Calculations on ordered CuAlSe0.5S1.5 (C2, #5) with r²SCAN yield a bulk modulus of 84 GPa.
In experiments on SmFeO3 (Pnma), the formation enthalpy is -1355 kJ/mol, or -2.809 eV/atom (298.15 K, solid-state electrochemical cells and DSC). Calculations on orthoferrite SmFeO3 with r2SCAN+rVV10 yield a formation energy of -2.85 eV per atom.
In the lab, RbCuO (I4/mmm) shows a volume of 22.04 Å³/atom (diffraction). With r²SCAN, we obtain for RbCuO (I4/mmm) a volume of 21.8 Å³ per atom.
With diffusion Monte Carlo on cohesion (with LDA's fixed nodes, against r2SCAN), we obtain for Al5Sb3Te3 (Pmm2, #25) a correction by diffusion Monte Carlo to the cohesive energy of 0.07 eV per atom.
With HSE, we obtain for LaBi3Te6 (P21/m) a computed band gap of 1.13 eV.
With derived from diffusion Monte Carlo on cohesion (with LDA's fixed nodes) and from the RPA on formation and cohesion (on r2SCAN's orbitals), we obtain for beta-SrCN2 a shortfall of the RPA's cohesive energy of 0.27 eV per atom.
With r²SCAN, we obtain for Nb3P2 (P4/m, #83) a volume of 15.9 Å³ per atom.
With r²SCAN, we obtain for YCdIn (P-3m1, #164) a volume of 25.2 Å³ per atom.
With diffusion Monte Carlo on cohesion (with LDA's fixed nodes, against r2SCAN), we obtain for anti-K2NiF4-type Sr4Sb2O a correction by diffusion Monte Carlo to the cohesive energy of -0.14 eV per atom.
With r²SCAN, we obtain for a (011)-oriented surface of Ti3Mo3B4 (Amm2, #38) a surface energy of 3.33 J/m².
With r2SCAN, harmonic, we obtain for Th4Ni2C5 (Pmmm, #47) a lowest optical phonon at Γ (negative if imaginary) by r2SCAN of -246 cm⁻¹, a highest phonon at Γ without the LO shift by r2SCAN of 1021 cm⁻¹, a lowest phonon among the waves that double the cell (negative if imaginary) by r2SCAN of -270 cm⁻¹, a most imaginary phonon (negative, or 0 if there is none) by r2SCAN of -270 cm⁻¹ and a top of the phonon spectrum by r2SCAN of 1027 cm⁻¹.
With spin-polarised G0W0@HSE06 (with PBEsol+U's spin-orbit coupling added), we obtain for Fe3O4 (Cmcm, #63) (start: HSE06) a band gap by G0W0 from HSE06 with spin-orbit coupling of 1.33 eV, a splitting of the conduction edge between the spins by G0W0 from HSE06 with spin-orbit coupling of 0.00 eV and a margin from the conduction edge up to the lowest empty d level by G0W0 from HSE06 with spin-orbit coupling of 0.00 eV.